PW91 gives VLi<sub>8</sub>O<sub>6</sub> (R-3, no. 148) a largest on-site spin moment of 0.939 μB.

GGA-PBEsol gives Sn<sub>2</sub>LaKS<sub>6</sub> (P4/mmm, no. 123) a ρ<sub>calc</sub> of 4.123 g cm⁻³, an average nearest-neighbor distance of 2.685 Å, a cell parameter a of 4.892 Å, a lattice parameter c of 10.23 Å and an average K-site bond length (4 nearest neighbors) of 3.459 Å.

WC gives PdCu<sub>3</sub>N (Pm-3m, no. 221) ((110) plane strained biaxially by +3%, remaining dimensions unchanged) an electronic DOS in a window of about ±0.2 eV centered on the Fermi energy of 0.115 states/eV per atom and an elastic strain energy of 21.66 meV atom⁻¹.

GGA-PBE gives InYO<sub>3</sub> (R32, no. 155) a V/N of 14.1 Å³ per atom. Measurements on InYO3 (P63cm) find a volume of 13.86 Å³/atom (diffraction).

GGA-PBE gives HfO<sub>2</sub> (Pca2<sub>1</sub>, no. 29) (remark: doubtful) an average nearest-neighbor distance of 2.082 Å, a cell parameter a of 5.287 Å, a b-axis lattice constant of 5.074 Å, a lattice parameter c of 5.102 Å and an average Hf-site bond length (7 nearest neighbors) of 2.166 Å.

GGA-PBEsol predicts that ordered Si<sub>0.5</sub>Ge<sub>0.5</sub> (C2/m, no. 12) has an E<sub>f</sub> of 0.02 eV per atom.

PET-OMat-S (machine-learned potential) predicts that Ni<sub>3</sub>Pd (Cmmm, no. 65) has a min. optical phonon freq. at Γ (imag. as negative) of 106.9 cm-1.

GGA-PBE predicts that wurtzite InAs (P6<sub>3</sub>mc, no. 186) ((0001)-plane biaxial strain: -4.5%) has a cell parameter a of 4.172 Å, a lattice parameter c of 7.356 Å, a ρ<sub>calc</sub> of 5.683 g cm⁻³, an average nearest-neighbor distance of 2.612 Å, a shortest In nearest-neighbour distance of 2.612 Å and a first-shell In bond distance (max.) of 2.667 Å. As measured, unstrained InAs (F-43m) has a density of 5.66 g/cm³ (given as specific gravity). As measured, unstrained InAs (wurtzite, P63mc) has a = 4.274 Å.

GGA-PBEsol gives ordered W<sub>0.75</sub>Mo<sub>0.25</sub>O<sub>3</sub> (Cm, no. 8) (+1.2% [100] uniaxial strain) a V/N of 14.0 Å³ per atom.

LDA gives Sr<sub>2</sub>H<sub>3</sub>NO<sub>6</sub> (P-62m, no. 189) (remark: doubtful) a harmonic average of the effective mass of holes over crystal directions of 4.011 m_0.

PET-MAD-S 1.6 (machine-learned potential) predicts that TaHfC<sub>2</sub> (Pm, no. 6) (under +3% shear between [001] and [010]) has an elastic strain energy of 6.449 meV atom⁻¹ and a shearing stress (τ) of 5.957 GPa.

PBE+D3 predicts that In<sub>2</sub>NP (P3m1, no. 156) (-0.8% [1-100] uniaxial strain) has an electronic DOS in a window of about ±0.2 eV centered on the Fermi energy of 0.126 states/eV per atom, an elastic strain energy of 0.328 meV atom⁻¹ and a tension-positive uniaxial stress of -0.644 GPa.

GGA-PBE gives GaLiTe<sub>2</sub> (R3m, no. 160) a ρ<sub>calc</sub> of 4.498 g cm⁻³, an average nearest-neighbor distance of 2.625 Å, a cell parameter a of 4.411 Å, a lattice parameter c of 21.82 Å and an average Ga-site bond length (4 nearest neighbors) of 2.733 Å.

rVV10 gives InBNP (P-6m2, no. 187) an electron band mass of 0.27 m_0.

r²SCAN gives KGaSe2 (I-42d) an electron band mass of 0.31 m_0.

GGA-PBE predicts that NbHfPb<sub>2</sub>O<sub>6</sub> (P4/mmm, no. 123) has a cell parameter a of 4.116 Å, a lattice parameter c of 8.251 Å, a ρ<sub>calc</sub> of 9.286 g cm⁻³, an average nearest-neighbor distance of 2.219 Å, a shortest O nearest-neighbour distance of 2.029 Å and a first-shell O bond distance (max.) of 2.096 Å.

PET-OMat-S (machine-learned potential) predicts that CuNaCl<sub>2</sub> (P4/mmm, no. 123) (remark: without LO-TO splitting) has a maximum zone-center phonon frequency (no LO-TO splitting) of 264 cm-1.

HSE predicts that GeSb<sub>2</sub>S<sub>4</sub> (R3m, no. 160) (+4.5% [11-20] uniaxial strain) (remark: doubtful: the gap is so narrow that the bands may be crossed or inverted) has a theoretical direct band gap of 0.108 eV.

r2SCAN+rVV10 gives PbSbS<sub>2</sub>Br (C2/m, no. 12) (-1% [100] uniaxial strain) an electron band mass of 0.35 m_0.

GGA-PBEsol gives TiSi2C3 (P3m1) (at 5 GPa) a V/N of 10.4 Å³ per atom.

GGA-PBE gives InZr<sub>2</sub>Hf (Fm-3m, no. 225) a V/N of 22.2 Å³ per atom.

PET-OMat-S (machine-learned potential) gives Cu<sub>2</sub>Li (P-3m1, no. 164) a bulk modulus B<sub>0</sub> of 85 GPa.

GGA-PBEsol gives Ti<sub>2</sub>NbHfSi<sub>4</sub> (Pmmm, no. 47) ((100)-plane biaxial strain: +0.8%) an electronic DOS in a window of about ±0.2 eV centered on the Fermi energy of 0.573 states/eV per atom, an elastic strain energy of 1.162 meV atom⁻¹ and a mean in-plane stress σ<sub>∥</sub> (positive = tensile) of 1.659 GPa.

r²SCAN predicts that MoN (P6<sub>3</sub>/mmc, no. 194) has a cell parameter a of 2.846 Å, a lattice parameter c of 11.39 Å, a ρ<sub>calc</sub> of 9.142 g cm⁻³, an average nearest-neighbor distance of 2.156 Å, a shortest Mo nearest-neighbour distance of 2.137 Å and a first-shell Mo bond distance (max.) of 2.212 Å. Measurements on MoN (phase not stated) find a density of 9180 kg/m³.

GGA-PBEsol gives shandite-type Pb<sub>2</sub>Rh<sub>3</sub>Se<sub>2</sub> (at p = 8 GPa) an electronic DOS in a window of about ±0.2 eV centered on the Fermi energy of 0.446 states/eV per atom and a melting point of 1220 K. Measurements on Pb2Rh3Se2 (R-3m) at ambient pressure find a melting point of 1121 K (powder, DTA peak in sealed silica ampoule).

PET-OMat-S+D3(BJ) (machine-learned potential) predicts that ordered Ba<sub>0.5</sub>Ca<sub>0.5</sub>TiO<sub>3</sub> (Fm-3m, no. 225) has a V/N of 12.2 Å³ per atom.

GGA-PBE gives NaLiTa2O6 (R3) a ρ<sub>calc</sub> of 6.500 g cm⁻³, an average nearest-neighbor distance of 1.998 Å, a cell parameter a of 5.329 Å, a lattice parameter c of 15.20 Å and a mean radius of the first coordination shell around the tantalum site of 1.983 Å.

PBE+U predicts that CrZnBa<sub>3</sub>O<sub>6</sub> (R-3c, no. 167) has an E<sub>f</sub> of -2.55 eV per atom.

MACE-MPA-0 (machine-learned potential) gives Bi<sub>2</sub>InAg (P-6m2, no. 187) a single-crystal elastic constant C44 of 16.56 GPa, a ν (Hill average) of 0.403, a longitudinal sound velocity v<sub>l</sub> (polycrystalline) of 2.492 km/s, a transverse acoustic velocity v<sub>T</sub> in polycrystalline form of 1.004 km/s and a θ<sub>D</sub> from the mean sound velocity of 109.5 K.

PET-OMat-S (machine-learned potential) gives Al<sub>2</sub>Ga<sub>2</sub>AsN<sub>3</sub> (Fmm2, no. 42) an E<sub>f</sub> of -0.59 eV per atom.

rVV10 predicts that CdPd6Au (P4/mmm) (remark: doubtful: it includes the strain energy of another functional's geometry) has an E<sub>f</sub> of -0.10 eV per atom.

PET-OMat-S (machine-learned potential) predicts that Sn<sub>2</sub>In<sub>4</sub>Au<sub>3</sub> (P-3m1, no. 164) (ordered P-3m1 structure with 33% unlike-atom pairs) has a V/N of 25.2 Å³ per atom.